When tetragonal BaTiO3 (P4mm) (+2% uniaxial strain along [100], other dimensions held) is calculated with r2SCAN meta-GGA, the lowest zone-centre optic mode frequency (negative when imaginary) is -227.3 cm⁻¹.
We ran DFT (PBEsol) on ordered Sn0.625Si0.375 (Cm, monoclinic) (+0.75% shear strain between [010] and [001]) and found that its total energy per atom referenced to zero strain is 0.148 meV atom⁻¹ and its σ_shear is 0.225 GPa.
We ran LAK on Sr2HfRuO6 (I4/m, tetragonal) and found that its calculated bandgap is 0.00 eV.
When Ti2CN (P3m1, trigonal) is calculated with r2SCAN meta-GGA, the DOS within ~0.4 eV of EF is 0.295 states/eV per atom and the relative energy vs. P-3m1 ordering is -12.09 meV atom⁻¹.
We ran DFT (PBE) on GeSi2N4 (Cc, monoclinic) (-0.5% uniaxial strain along [010]) and found that its total energy per atom referenced to zero strain is 0.299 meV atom⁻¹ and its axial stress under uniaxial loading (tensile positive) is -1.724 GPa.
Measurements on unstrained CsNiCl3 (P63/mmc) find an ordered moment of 1.1 μB (for Ni, neutron diffraction). We ran r2SCAN meta-GGA on CsNiCl3 (P63/mmc) (+2.4% uniaxial strain along [0001], other dimensions held) and found that its largest on-site spin moment is 1.583 μB, its total energy per atom referenced to zero strain is 2.392 meV atom⁻¹ and its axial stress under uniaxial loading (tensile positive) is 1.411 GPa.
When CdSn2O5 (Cmcm) (-4.5% biaxial strain in the (001) plane, other dimensions held) is calculated with PBE0, the calculated smallest direct gap is 3.459 eV.
When cadmium(II) oxide (P4/nmm, tetragonal) is calculated with DFT-LDA (remark: doubtful), the DOS within ~0.2 eV of EF is 0.132 states/eV per atom.